Crystal; Space group; Case; experiment; Functional; Remark; Result
Sn2NbS6; -; sheet; -; MS0; -; electron work function 5.73 eV
CsFeO6I; P312; at 5 GPa; -; r²SCAN; -; net spin moment 0.22 μ_B/atom
Al4NP2Sb; P3m1; on the lattice of Ga4NP2Sb; -; LDA; -; average DOS within approximately ±0.2 eV of the Fermi level 0.115 states/eV per atom
MgNi2TaO6; R3; -; -; CHGNet 0.3.0 (machine-learned potential); without LO-TO splitting; top zone-centre optical mode 634 cm⁻¹
C4H4GaI3N2; P-1; -; -; rVV10; doubtful; conduction-band effective mass 5.11 mₑ
Pt3AgCu2Al2; Pmmm; -; -; HSE06; -; "average DOS within approximately ±0.2 eV of the Fermi level 0.152 states/eV per atom; isotropic shear modulus μ (Hill approximation) 75.87 GPa; Hill Young's modulus EH 199.3 GPa; Voigt-Reuss-Hill Poisson ratio ν_VRH 0.313; polycrystalline P-wave velocity 4.662 km s⁻¹; polycrystalline transverse sound velocity 2.430 km s⁻¹"
SrBi2TiO6; R3; at 3 GPa; -; HSE06; -; conduction-band effective mass 1.07 mₑ
Cs4Ca4AsPSb2; Aem2; at 1.5 GPa; -; r²SCAN; doubtful; harmonic mean of the directional hole effective masses 2.816 mₑ
In3Ba2SrAsSb2; Amm2; -; -; PET-OMat-S (machine-learned potential); "doubtful: it relaxed to a cell whose proportions differ from the given one's by over 8%; without LO-TO splitting"; top zone-centre optical mode 155 cm⁻¹
SrCoRh4P2; Immm; -; -; r²SCAN; -; average DOS within approximately ±0.2 eV of the Fermi level 0.524 states/eV per atom
La2Cu2O5; Pbam; +2.4% biaxial strain in the (001) plane; unstrained La2Cu2O5 (Pbam): volume 12.53 Å³/atom (diffraction); MACE-MPA-0 (machine-learned potential); -; atomic volume 13.0 A^3/atom
Zr2S2SeTe; Pm; -; -; rVV10; -; atomic volume 26.1 A^3/atom
Nb6AlSb; Pm-3; -; -; PET-OMAD-S (machine-learned potential); -; atomic volume 17.6 A^3/atom
Ge3Sn4C5; P3m1; -; -; LDA; -; average DOS within approximately ±0.4 eV of the Fermi level 0.241 states/eV per atom
Y2MnS4; Fd-3m; +1% uniaxial strain along [001]; -; rSCAN; -; "harmonic mean of the directional hole effective masses 0.516 mₑ; maximum site-projected spin moment 4.368 μB"
BaPbAs; P21/m; -; -; LDA; -; average DOS within approximately ±0.2 eV of the Fermi level 0.659 states/eV per atom